crystal	space group	case	method	remark	result	expt.
Sc₃RhAu₂	P4/mmm	neutral gold-on-rhodium antisite (Au_Rh), 24-atom cell, from the pure elements	r²SCAN+rVV10	doubtful: it includes the strain energy of another functional's geometry	E_f 0.50 eV	-
LiZnCdGaSe4	I-4	-	HSE06	-	mh* (harmonic average over directions) 0.384 m_e; enthalpy of mixing ΔH_mix from the I4̄2m end members LiZn₂GaSe₄ and LiCd₂GaSe₄ -0.352 meV per atom	-
calcium metagermanate wollastonite	P1̄	-	HSE06	-	calculated largest gap near EF 5.432 eV; calculated energy separation between the highest filled and lowest empty states 5.432 eV	-
Y₄RhNi	C2/c	-	PET-OMat-S (machine-learned potential)	-	minimum optical phonon frequency ω_min at the Γ point (imaginary modes negative) 30.50 cm⁻¹	-
VW	Imma	-	r2SCAN	-	near-Fermi-level density of states (DOS, window half-width ≈ 0.2 eV) 0.832 states/eV per atom; average electron speed at the Fermi level 4.661 10⁵ m/s	-
InSb (indium antimonide)	P4₂/mnm	(100) face, 11.9 Å film	GAM	-	calculated electronic band gap 0.51 eV	bulk InSb (zincblende, F-43m): band gap = 0.18 eV (298 K)
PtZn₃	Pmmn	-	r2SCAN	-	ΔEf -0.42 eV per atom	-
IrCoGe4	P4/mmm	In substituting for Ir, 1 in 4	r²SCAN+SOC	-	near-Fermi-level density of states (DOS, window half-width ≈ 0.4 eV) 0.364 states/eV per atom	-
ZrS₂I₂	-	arsenic substitutional on sulfur (As_S) (site 2 of 2) in a sheet, 1 in 12	HSE06	-	calculated largest gap near EF 1.186 eV; calculated energy separation between the highest filled and lowest empty states 1.186 eV; total spin moment per cell 1 μ_B; maximum atom-resolved spin moment 0.192 μ_B	-
spinel Mg₂VO₄	-	silver substitutional on vanadium (Ag_V), 1 in 4	PBEsol	doubtful	electron spin polarization in an energy window around EF 34.76 %; total spin moment per cell 0.424 μ_B	-
HfTi4C5	C2/m	-	r²SCAN+SOC	-	near-Fermi-level density of states (DOS, window half-width ≈ 0.4 eV) 0.137 states/eV per atom	-
Ag₄Cl₂IBr	I4̄	-	PBEsol+D3(BJ)	doubtful: it relaxed to a cell whose proportions differ from the given one's by over 8%	mh* (harmonic average over directions) 0.622 m_e; maximum phonon frequency at Γ (simulation cell) 223.0 cm⁻¹	-
CdHgTe2	Pm	Ga substituting for Hg (site 1 of 3), 1 in 6	SevenNet-0+D3(BJ) (machine-learned potential)	-	substitution energy -0.31 eV	-
TaPdNiTe₃	P2₁/m	two-dimensional structure, 1 layer	r²SCAN+D3(BJ)	-	work function Φ 4.67 eV	-
In2GaAlTe4	C2	(100) surface, 17.6 Å film	HSE06	-	EA 3.92 eV	-
Fe₄Al₃Si	P4/mmm	-	PBEsol	-	volume per atom 11.1 Å^3/atom	-
MgRh₃In₂	Cmmm	(010) face, 13.4 Å film	r2SCAN	-	surface energy 1.61 J/m2	-
BaMg₂Sb₂	P3̄m1	-	r2SCAN	-	volume per atom 32.6 Å^3/atom	volume = 31.92 Å³/atom (diffraction)
InAl₂C	P6₃/mmc	-	r2SCAN	-	a-axis length 3.131 Å; c-axis length 13.92 Å	-
La2Ir2Cu	Immm	(100) surface, 8.6 Å film	optB88-vdW	-	work function Φ 2.57 eV	-
CaPt₂B₂C	I4/mmm	neutral carbon vacancy (V_C), 30-atom cell, from the pure elements	PET-OMat-S (machine-learned potential)	-	E_f 1.22 eV	-
Cs₂Rb₂KNaAs₂	P3m1	-	LAK	doubtful: it includes the strain energy of another functional's geometry	ΔEf -0.39 eV per atom	-
Mg₃HfIn₄	C2/m	lead substitutional on magnesium (Pb_Mg) (next to 4 Hf and 8 In), 1 in 12	HSE06	-	substitution energy 0.58 eV	-
sphalerite zinc selenide	-	-	DD-r²SCANH	-	calculated largest gap near EF 2.830 eV; calculated energy separation between the highest filled and lowest empty states 2.830 eV	band gap = 2.82 eV (zincblende, direct)